Calculated properties

- tetragonal Co$_{8}$Al (I4/mmm, tetragonal), spin polarization neglected: DFT (r2SCAN) cell volume per atom 10.4 Å^3/atom
- Ag3Pd5 (Cm): MACE-MPA-0 (machine-learned potential) cell volume per atom 16.4 Å^3/atom
- tetragonal La$_{5}$AgS$_{8}$ (I-4, tetragonal), -0.8% biaxial strain parallel to (100): MACE-MPA-0 (machine-learned potential) cell volume per atom 23.5 Å^3/atom
- rhombohedral CaHfCl$_{6}$ (R-3, rhombohedral): DFT (LDA) cell volume per atom 23.8 Å^3/atom
- hexagonal TaMoC$_{2}$ (P-6m2, hexagonal): PET-OMat-S (machine-learned potential) cell volume per atom 11.0 Å^3/atom
- triclinic LuSc$_{5}$Se$_{4}$O$_{4}$ (P-1, triclinic): DFT (r2SCAN) cell volume per atom 17.1 Å^3/atom
- tetragonal ScCu$_{2}$Zn (P4/mmm, tetragonal): hybrid DFT (HSE06) cell volume per atom 15.2 Å^3/atom
- monoclinic Zr$_{4}$NiPt$_{3}$Ge$_{4}$ (Pm, monoclinic): DFT (PBEsol) cell volume per atom 16.4 Å^3/atom
- cubic RuCrCoGa (F-43m, cubic): DFT (PBEsol) cell volume per atom 12.2 Å^3/atom
- CuMoSe4 (P-1): HISS cell volume per atom 20.6 Å^3/atom
- rhombohedral NbMoN$_{2}$ (R-3m, rhombohedral): DFT (PBEsol) cell volume per atom 10.2 Å^3/atom
- monoclinic Ga$_{4}$S$_{4}$SeTe (C2/m, monoclinic), at 12 gigapascals: DFT (r2SCAN) cell volume per atom 17.1 Å^3/atom
- Ba5Bi2OSe (P4/mmm): MS-B86bl cell volume per atom 38.8 Å^3/atom
- orthorhombic VRhCoIr (Pmmm, orthorhombic), -0.8% biaxial strain parallel to (001): DFT (PBEsol) cell volume per atom 12.4 Å^3/atom
- orthorhombic Nb$_{3}$Pd$_{4}$Si$_{4}$ (Immm, orthorhombic): HSE12s cell volume per atom 15.1 Å^3/atom
- rhombohedral SrLu$_{2}$HfO$_{6}$ (R-3, rhombohedral), +1% biaxial strain parallel to (0001): PET-OMat-S (machine-learned potential) cell volume per atom 15.3 Å^3/atom
- Hf3S5Te (P3m1): rev-vdW-DF2 cell volume per atom 23.2 Å^3/atom
- tetragonal PdCu$_{4}$ (P4$_{2}$/m, tetragonal), +1.2% biaxial strain parallel to (001): MEAM (force field) cell volume per atom 12.1 Å^3/atom [measured: unstrained PdCu4 (P42/m): volume = 12.44 Å³/atom (diffraction)]
- triclinic C$_{6}$H$_{2}$B$_{2}$Cl$_{2}$O$_{4}$ (P-1, triclinic), at 2 gigapascals: DFT (LDA) cell volume per atom 10.7 Å^3/atom [measured: C6H2B2Cl2O4 (P-1) at ambient pressure: volume = 13.04 Å³/atom (100 K, diffraction)]
- tetragonal ZrTaRu$_{2}$ (P4/mmm, tetragonal), +1.2% uniaxial deformation along [100]: DFT (r2SCAN) cell volume per atom 16.6 Å^3/atom
- tetragonal USn (I4$_{1}$/amd, tetragonal): DFT (r2SCAN) (remark: doubtful: the cell isn't fully relaxed) cell volume per atom 26.5 Å^3/atom
- orthorhombic MnPd$_{6}$In (Cmmm, orthorhombic): MACE-MPA-0 (machine-learned potential) cell volume per atom 16.0 Å^3/atom
- monoclinic TaNb$_{3}$As$_{4}$Se$_{4}$ (C2, monoclinic): MACE-MPA-0 (machine-learned potential) cell volume per atom 18.9 Å^3/atom
- tetragonal ScNbO$_{4}$ (P-4m2, tetragonal): DFT (PBEsol) cell volume per atom 10.4 Å^3/atom